Simulation summary

r²SCAN+SOC gives the (010) surface of CdSiN2 in Pna21 (16.7 Å film) a computed minimum direct band gap of 2.183 eV.
AM05 predicts that a (110) film of SnSe (about 8 Å thick) has a computed minimum direct band gap of 0.751 eV.
HSEsol predicts that a (100)-oriented surface of monoclinic In₂PSb in #5 (film 10.9 angstroms in thickness) (remark: doubtful: the k-mesh, or the interpolation on it, may be too coarse) has a computed minimum direct band gap of 1.292 eV.
HISS gives a 2D form of orthorhombic PdF₄ in #64 (N = 2 layers) (remark: doubtful) a computed minimum direct band gap of 1.789 eV.
HISS predicts that a (11-20)-oriented surface of trigonal ScInN₂ in #156 (film 8.9 angstroms in thickness) has a computed minimum direct band gap of 2.506 eV.
HSE06 gives the (010) surface of MgCd2Te3 in Cc (13.7 Å film) a computed minimum direct band gap of 2.401 eV.
HISS gives trigonal SrPb₂Te₃ in #164 a computed minimum direct band gap of 1.869 eV and a directional harmonic mean hole mass ⟨1/mh*⟩⁻¹ of 0.259 mₑ.
r2SCAN gives a (100)-oriented film of Cd₂HgTe₃ (film thickness ca. 14 Å, Miller–Bravais indices {11-20} in the underlying hexagonal lattice) a computed minimum direct band gap of 1.355 eV.
HSE06 predicts that a (110)-oriented surface of orthorhombic Sr₂ZnPAs in #36 (film 8.2 angstroms in thickness) has a computed minimum direct band gap of 1.637 eV.
r²SCAN+rVV10 gives a 2D form of trigonal SiBiTe₃ in #162 (N = 2 layers) a computed minimum direct band gap of 1.569 eV. As measured, bulk SiBiTe3 (R-3) has a band gap of 0.25 eV (infrared absorption edge).
HSE06 predicts that a (001)-oriented surface of monoclinic BeP₂ in #15 (film 11.2 angstroms in thickness) has a computed minimum direct band gap of 1.503 eV.
HSE06+D3(BJ) predicts that a sheet of WReS4 in P-1 (1 layer) has a computed minimum direct band gap of 0.807 eV.
HSE12 gives the (11-20) surface of Pb2CdSnSe4 in R3m (6.3 Å film) a computed minimum direct band gap of 0.920 eV.
HSE06 predicts that a (11-20)-oriented surface of rhombohedral MgPb₃SnS₅ in #160 (film 4.0 angstroms in thickness) has a computed minimum direct band gap of 2.615 eV.
r²SCAN+D3(BJ)-ATM gives tetragonal K₃OBr in #127 a computed minimum direct band gap of 1.418 eV.
GLLB-SC gives orthorhombic BiF₂Cl in #63 a computed minimum direct band gap of 5.957 eV.
r2SCAN gives a (001)-oriented surface of tetragonal Rb₄KF₅ in #87 (film 11.1 angstroms in thickness) a computed minimum direct band gap of 5.810 eV.
HSE12s gives a (11-20)-oriented film of KNaGe₂As₂ (thickness of about 8 Å, with substitution of the outermost Na by In) a computed minimum direct band gap of 0.940 eV.
HSEsol predicts that a (100)-oriented surface of tetragonal Ag₂CuInS₄ in #82 (film 5.6 angstroms in thickness) has a computed minimum direct band gap of 1.824 eV.
HSE06 gives a (110)-oriented surface of monoclinic Cs₃BAs₂ in #15 (film 20.2 angstroms in thickness) a computed minimum direct band gap of 1.801 eV.
TPSS gives the (100) surface of CsNa2H3 in Immm (8.2 Å film) a computed minimum direct band gap of 3.286 eV.
HISS predicts that a (001)-oriented surface of monoclinic FeAsSe in #14 (film 10.8 angstroms in thickness) has a computed minimum direct band gap of 1.829 eV. When bulk FeAsSe (P21/c) is measured, the band gap is 0.6 eV (Arrhenius slope of resistivity).
N12 predicts that TlGeSbBr6 in P312 has a computed minimum direct band gap of 2.174 eV.
PBEsol gives a (010)-oriented surface of monoclinic Al₂NP in #8 (film 3.5 angstroms in thickness) a computed minimum direct band gap of 2.868 eV.
r²SCAN+D3(BJ)-ATM gives orthorhombic KCuO₂ in #63 a computed minimum direct band gap of 1.675 eV.
HSE06 gives orthorhombic GeSi₃ in #59 a computed minimum direct band gap of 1.229 eV.
r2SCAN gives the (010) surface of CdSnO3 in P21/m (8.1 Å film) a computed minimum direct band gap of 1.257 eV. Experimentally, bulk CdSnO3 (Pnma) has a band gap of 3.0 eV (powder).
HSE06+D3(BJ) gives a (11-20)-oriented surface of rhombohedral InGaZnO₄ in #160 (film 5.0 angstroms in thickness) (remark: doubtful: the cells may differ in a second way, such as a distortion that only some of them made, so their differences needn't come from the stated change) a computed minimum direct band gap of 2.630 eV. Experimentally, bulk InGaZnO4 (R-3m) has a band gap of 3.27 eV (powder, optical gap).
GW (G0W0@r²SCAN) predicts that the (110) surface of In2PBi in I-42d (4.5 Å film) has a computed minimum direct band gap of 2.765 eV.
HSE06 gives a (11-20)-oriented surface of hexagonal Ca₂AgAuAs₂ in #187 (film 6.6 angstroms in thickness) a computed minimum direct band gap of 0.648 eV.
HSE12s gives a 2D form of monoclinic W₂Mo₃S₄Se₆ in #8 (1 ML) a computed minimum direct band gap of 1.888 eV.
HSE12s predicts that a (010)-oriented surface of orthorhombic CsRb₄Br₅ in #71 (film 10.4 angstroms in thickness) has a computed minimum direct band gap of 5.367 eV.